LDA gives SbTe (space group I4/mmm) a formation energy of -0.01 eV/atom. rSCAN predicts that BaSrSn2N4 (space group I-4) has a volume of 17.8 Å³/atom. Experiment gives Cr2Al (I4/mmm) a formation enthalpy of -32.7 kJ/mol, or -0.113 eV/atom (C11). r2SCAN gives MoSi2-type Cr2Al a formation energy of 0.03 eV/atom. LDA predicts that BeZnPbSiAs4 (space group I-4) has a density of states within about 0.2 eV of the Fermi level of 0.034 states/eV per atom. r2SCAN predicts that Cd3BeS3Te (space group P3m1) (remark: doubtful: the gap is so narrow that the bands may be inverted) has a hole mass (harmonic mean over directions) of 0.271 m_e. PBEsol predicts that Y3PdIn2Al3 (space group P-62m) has an elastic constant C33 of 147.0 GPa, an elastic constant C44 of 78.67 GPa, a Poisson's ratio (Hill average) of 0.228, a longitudinal speed of sound in a polycrystal of 5.228 km/s, a transverse speed of sound in a polycrystal of 3.105 km/s and an elastic Debye temperature of 369.0 K. PBEsol+DMFT predicts that titanium diselenide (space group P63mc) has a largest lasting moment of a d shell in the paramagnet of 0.000 μB, a largest instantaneous moment of a d shell of 1.467 μB and a mass enhancement of the quasiparticles of 1.104. rev-vdW-DF2 gives Ti2TaNbGe4As4 (space group I4mm) a density of states within about 0.4 eV of the Fermi level of 0.312 states/eV per atom. rSCAN predicts that BaMo2O4 (space group I41/amd) (in the CaMo2O4 lattice) has a net magnetic moment of 0.00 μB/atom. r2SCAN+D3(BJ) gives In2Ga2S3Se (space group R3m) a formation energy of -0.74 eV/atom. PBEsol+D3(BJ) predicts that KCu2BiCl6 (space group R-3) (remark: doubtful: it relaxed to a cell whose proportions differ from the given one's by over 8%) has a volume of 26.3 Å³/atom. When unstrained GeO2 (rutile, P42/mnm) is measured, the highest zone-centre phonon is 870 cm⁻¹ (single crystal, nonpolarized backscattering Raman). PBEsol predicts that tetragonal germania (applied [001]–[100] shear of +3.6%) (remark: without LO-TO splitting) has a highest zone-center phonon frequency of 818 cm-1. MACE-MPA-0 (machine-learned potential) gives Ti2PdAg (space group Fm-3m) a volume of 17.0 Å³/atom. AM05 predicts that K2CaCdSb2 (space group P-4m2) (remark: doubtful) has a hole mass (harmonic mean over directions) of 0.328 m_e. MS-B86bl gives V2Ru (space group P-3m1) a computed band gap of 0.00 eV. PET-MAD-S 1.6 (machine-learned potential) predicts that Mg2SrWO6 (space group C2/m) has a bulk modulus of 132 GPa.